{"compound": "MgZn3Te4", "space_group": "Pm", "method": "PBEsol", "ρ [g/cm^3]": 5.176, "average nearest-neighbor distance [Å]": 2.646, "lattice parameter a [Å]": 7.156, "cell parameter along the b axis [Å]": 4.338, "c [Å]": 7.553, "conventional unit cell angle β [deg]": 90.03}
{"compound": "AgGaO₂", "space_group": "P6₃/mmc, No. 194", "system": "using the AgAlO₂ cell parameters", "experimental value": "unstrained AgGaO2 (β, cristobalite type): band gap = 2.18 eV", "method": "HSEsol", "computed bandgap [eV]": 2.3}
{"compound": "Pd₂Co₇Sn₃", "space_group": "P3m1, No. 156", "method": "PBEsol", "volume [Å³ per atom]": 13}
{"compound": "NiO", "space_group": "Cmc2₁, No. 36", "experimental value": "NiO (Fm-3m): volume = 9.11 Å³/atom (diffraction)", "method": "PBE", "volume [Å³ per atom]": 11}